* MoS2, neutral S vacancy in a sheet, under +1.2% of biaxial strain in its plane, 36-atom cell, S-rich: PBEsol energy of formation 3.07 eV
* InGaNAs (Pmc21): PET-OMat-S (machine-learned potential) longitudinal wave velocity of the polycrystalline aggregate 4.500 km s⁻¹, aggregate shear-wave velocity V_S 2.291 km s⁻¹, Debye temperature derived from elastic moduli 285.1 K
* α-PbO (P4/nmm), sheet, 5 layers: r2SCAN+rVV10 electron affinity 2.56 eV
* MgCuAs (P4/nmm): SevenNet-l3i5 (machine-learned potential) volume per atom 16.8 A^3/atom [measured: volume 16.31 Å³/atom (diffraction)]
* In2SbI (P63mc), sheet, 1 layer: PBE+D3(BJ) (remark: doubtful) electron affinity 3.85 eV
* Y2GeI2 (R-3m), sheet, 1 layer: r2SCAN+rVV10 VBM depth below vacuum 4.74 eV
* B20 RuSi, (001) facet, 7.0 Å film: PET-OMat-S (machine-learned potential) specific surface energy 2.10 J/m2
* InAlP2 (Cm), (010) facet, 10.0 Å film: PBE+D3(BJ) (remark: doubtful: it includes the strain energy of another functional's geometry) specific surface energy 0.89 J/m2
* InGaSSe (R3m), sheet, 2 layers: HSE03 calculated minimum direct energy gap 1.896 eV
* MnP-type NiGe: PBE average DOS within approximately ±0.2 eV of the Fermi level 0.326 states/eV per atom
* CsCl-type CsBr, Te_Br defect, 1 in 16: PBE+D3 total magnetic moment per cell 1 μ_B, maximum site-projected spin moment 0.329 μ_B
* Hg2ZnSTe2 (Imm2), (010) facet, 8.8 Å film: SevenNet-0 (machine-learned potential) specific surface energy 0.08 J/m2
* In2Ga2PSb3 (Amm2): PBEsol density ρ 5.447 g/cm3, average nearest-neighbor distance 2.583 Å, unit-cell edge length a 4.354 Å, lattice constant b 8.660 Å, c-axis lattice parameter 12.38 Å, average distance from Ga to its 4 nearest neighbors 2.603 Å
* Ta2W2Mo (Fmm2), (010) facet, 6.8 Å film: r2SCAN calculated band gap 0.00 eV
* PbBrI (P3m1), sheet, 3 layers: HSE06@PBE (remark: doubtful) electron affinity 3.60 eV
* ZnSiN2 (P3m1), (11-20) surface, 9.1 Å film: HSE06@PBE calculated band gap 2.53 eV